At the r2SCAN meta-GGA level, Ti4GeN2 [Cmcm, no. 63] shows a bulk modulus of 201 GPa.
According to r2SCAN meta-GGA, Al11O15N [P1, no. 1] has a bulk modulus of 220 GPa.
At the r²SCAN+U level, MnB2O4 [P21/c] shows a bulk modulus of 176 GPa.
At the r2SCAN meta-GGA level, AlTi4N3 [P63/mmc] shows a bulk modulus of 213 GPa. In the lab, it shows a bulk modulus of 216 GPa (powder, synchrotron X-ray diffraction in a diamond anvil cell to 55 GPa).
According to r2SCAN meta-GGA, Ca2PbSnTe4 [R-3m] has a bulk modulus of 41 GPa.
According to r2SCAN meta-GGA, ZrVSi [P4/nmm] has a bulk modulus of 153 GPa.
At the r2SCAN meta-GGA level, MnP-type MoAs [Pnma] shows a bulk modulus of 179 GPa.
According to r2SCAN meta-GGA, YNi2Si2 [I4/mmm, no. 139] has a bulk modulus of 146 GPa.
At the r2SCAN meta-GGA level, CaGa2SnN4 [I-42m, no. 121] shows a bulk modulus of 147 GPa.
At the r2SCAN meta-GGA level, Pr2SnSi2Se8 [Cc, no. 9] shows a bulk modulus of 33 GPa.
According to DFT (PBEsol), MnIr4 [I4/m, no. 87] has a bulk modulus of 324 GPa.
At the r²SCAN+U level, CaVSiO5 [P21/c, no. 14] shows a bulk modulus of 130 GPa.
At the r2SCAN meta-GGA level, InAsS4 [I-4, no. 82] shows a bulk modulus of 19 GPa.
At the r2SCAN meta-GGA level, copper selenophosphate (Cu3PSe4) [I-42m, no. 121] shows a bulk modulus of 72 GPa.
According to r2SCAN meta-GGA, wolframite-type GaTaO4 [P2/c] has a bulk modulus of 224 GPa.
At the r2SCAN meta-GGA level, Mn4SnSb3 [P-6m2, no. 187] shows a bulk modulus of 55 GPa.
At the r2SCAN meta-GGA level, CrZr3S6 [R-3, no. 148] shows a bulk modulus of 57 GPa.
At the r2SCAN meta-GGA level, FeCoBe2 [P4/mmm, no. 123] shows a bulk modulus of 168 GPa.
At the r2SCAN meta-GGA level, Mn6N [C2/m] shows a bulk modulus of 86 GPa.
According to r2SCAN meta-GGA, TiAl2Si [I4/mmm, no. 139] has a bulk modulus of 125 GPa.
At the r2SCAN meta-GGA level, Sr2Ga3 [Immm, no. 71] shows a bulk modulus of 40 GPa.
According to r2SCAN meta-GGA, Bi2O3 [P-421c] has a bulk modulus of 35 GPa. In experiments on it, the bulk modulus is 38 GPa (powder, synchrotron X-ray diffraction in a diamond anvil cell).
At the r2SCAN meta-GGA level, MgCrO4 [C2/m] shows a bulk modulus of 95 GPa.
According to r²SCAN+rVV10, CuGa2AsSe2 [I-4m2, no. 119] has a bulk modulus of 73 GPa.
According to r2SCAN meta-GGA, MgBe2Te3 [Cmc21] has a bulk modulus of 51 GPa.
At the r2SCAN meta-GGA level, Sr3ZnAs2O9 [P-3m1, no. 164] shows a bulk modulus of 152 GPa.
According to r²SCAN+rVV10, diamond-cubic germanium has a bulk modulus of 74 GPa. Experimentally, Ge (Fd-3m) has a bulk modulus of 75.8 GPa.
According to r²SCAN+rVV10, Cs2WSe4 [Pnma, no. 62] has a bulk modulus of 16 GPa.
At the r2SCAN meta-GGA level, Ti4Ta2C5 [C2/m] shows a bulk modulus of 231 GPa.
According to r2SCAN meta-GGA, NiAs-type MnSb [P63/mmc] has a bulk modulus of 54 GPa.
At the r2SCAN meta-GGA level, Er4CuS3 [Cmmm, no. 65] shows a bulk modulus of 89 GPa.
According to r2SCAN meta-GGA, Co3Pt [Pm-3m] has a bulk modulus of 208 GPa.